{"formula": "Mg2Zn3Se5(100)", "sg": "I-4m2", "case": "6.1 Å slab", "xc": "r2SCAN meta-GGA", "calculated minimum direct energy gap [eV]": 2.335}
{"formula": "RbNaMgO2", "case": "slab cut parallel to the (001) plane, about 9 Å thick, orientation given in the ordered crystal's axes, with potassium in place of the outermost rubidium", "xc": "HSEsol+SOC", "calculated minimum direct energy gap [eV]": 3.064}
{"formula": "Mg2Zn2Se3Te", "sg": "Cm", "xc": "DFT-LDA", "calculated minimum direct energy gap [eV]": 1.250}
{"formula": "Ba4As2O", "sg": "I4mm", "case": "(100) surface, 10.1 Å film", "xc": "HSE06 hybrid DFT", "calculated minimum direct energy gap [eV]": 0.905}
{"formula": "ZrNiGe(010)", "sg": "Pnma", "case": "3.9 Å slab", "xc": "HSE06 hybrid DFT", "remark": "doubtful", "calculated minimum direct energy gap [eV]": 0.569}
{"formula": "KZn4P3", "sg": "R-3m", "case": "(11-20) surface, 8.0 Å film", "xc": "GGA-PBEsol", "calculated minimum direct energy gap [eV]": 0.946}
{"formula": "AgCuF6(10-10)", "sg": "R-3", "case": "4.5 Å slab", "xc": "HISS", "calculated minimum direct energy gap [eV]": 3.039, "maximum spin magnetic moment on a single atom [μ_B]": 0.050}
{"formula": "HfNH(110)", "sg": "F-43m", "case": "5.2 Å slab", "xc": "HSE06 hybrid DFT", "calculated minimum direct energy gap [eV]": 2.194}
{"formula": "Ag2GeS2Se", "sg": "Cmc21", "xc": "HSE06 hybrid DFT", "calculated minimum direct energy gap [eV]": 1.506}
{"formula": "CdHg3ZnSe5(100)", "sg": "Imm2", "case": "8.5 Å slab", "xc": "DFT-LDA", "calculated minimum direct energy gap [eV]": 0.746}
{"formula": "ZnAs2", "sg": "P43212", "case": "(001) surface, 19.3 Å film", "xc": "HSE06 hybrid DFT", "remark": "doubtful", "calculated minimum direct energy gap [eV]": 2.177, "experiment": "bulk ZnAs2 (P21/c): band gap 0.92 eV"}
{"formula": "SrAg2Te2(10-11)", "sg": "P-3m1", "case": "3.5 Å slab", "xc": "DFT-LDA", "calculated minimum direct energy gap [eV]": 0.903}
{"formula": "NaO2Cl(100)", "sg": "C2/c", "case": "5.8 Å slab", "xc": "HSE12", "calculated minimum direct energy gap [eV]": 5.508}
{"formula": "TeSe2", "sg": "C2/m", "case": "sheet, 2 layers", "xc": "rVV10", "calculated minimum direct energy gap [eV]": 1.113}
{"formula": "ZnAlSbTe", "sg": "R3m", "case": "(11-20) surface, 4.3 Å film", "xc": "TM", "calculated minimum direct energy gap [eV]": 2.057}
{"formula": "Cd2In2O5", "sg": "R3m", "xc": "HSEsol+SOC", "calculated minimum direct energy gap [eV]": 1.482}
{"formula": "Cd2SSe(11-20)", "sg": "P3m1", "case": "8.4 Å slab", "xc": "r2SCAN meta-GGA", "calculated minimum direct energy gap [eV]": 2.138}
{"formula": "K3LaF6(010)", "sg": "C2/m", "case": "13.3 Å slab", "xc": "N12", "calculated minimum direct energy gap [eV]": 5.253}
{"formula": "barium stannate", "sg": "R-3", "xc": "DFT-LDA", "calculated minimum direct energy gap [eV]": 3.192, "experiment": "BaSnO3 (cubic perovskite, Pm-3m): smallest direct gap 3.5 eV (approximate)"}
{"formula": "BaS3", "sg": "Aea2", "xc": "HSE06 hybrid DFT", "calculated minimum direct energy gap [eV]": 2.193, "experiment": "BaS3 (P-421m): optical gap 2.6 eV (give or take 0.1, at room temperature, from a Tauc plot of transmittance, on a polycrystalline film)"}
{"formula": "ytterbium(II) bromide(001)", "sg": "Pnnm", "case": "10.6 Å slab", "xc": "sX-LDA", "remark": "4f levels left out", "calculated minimum direct energy gap [eV]": 4.945}
{"formula": "SrCuBi", "sg": "R3m", "case": "(11-20) surface, 9.1 Å film", "xc": "r2SCAN meta-GGA", "calculated minimum direct energy gap [eV]": 0.338}
{"formula": "WMo2S5Te", "sg": "Cm", "case": "isolated sheet, number of layers: 3", "xc": "HSE12s", "calculated minimum direct energy gap [eV]": 0.363}
{"formula": "SrCdAsI", "sg": "R-3m", "xc": "HSE06+D3", "calculated minimum direct energy gap [eV]": 1.446}
{"formula": "In2PSb(110)", "sg": "I-42d", "case": "6.6 Å slab", "xc": "r²SCAN+D3(BJ)", "calculated minimum direct energy gap [eV]": 0.886}
{"formula": "PtSSe", "sg": "Cm", "xc": "HISS+SOC", "calculated minimum direct energy gap [eV]": 0.915}
{"formula": "CsHg2InSe4", "sg": "I222", "xc": "HSE12", "calculated minimum direct energy gap [eV]": 2.774}
{"formula": "Li2TiN2", "sg": "P-3m1", "case": "(11-20) surface, 4.6 Å film", "xc": "HSE06 hybrid DFT", "calculated minimum direct energy gap [eV]": 2.056}
{"formula": "pyrite-type GeN2(001)", "case": "9.4 Å slab", "xc": "HISS", "calculated minimum direct energy gap [eV]": 3.433}
{"formula": "scheelite-type lutetium orthovanadate(101)", "sg": "I41/a", "case": "13.5 Å slab", "xc": "HISS", "calculated minimum direct energy gap [eV]": 5.270, "experiment": "bulk LuVO4 (I41/amd): band gap 3.79 eV (normal-incidence reflectance maximum)"}
{"formula": "PbCdSn2Te4(010)", "sg": "C2/m", "case": "11.1 Å slab", "xc": "rev-vdW-DF2", "calculated minimum direct energy gap [eV]": 0.362}
{"formula": "GaB4As5(100)", "sg": "Imm2", "case": "3.5 Å slab", "xc": "HSE06 hybrid DFT", "calculated minimum direct energy gap [eV]": 2.126}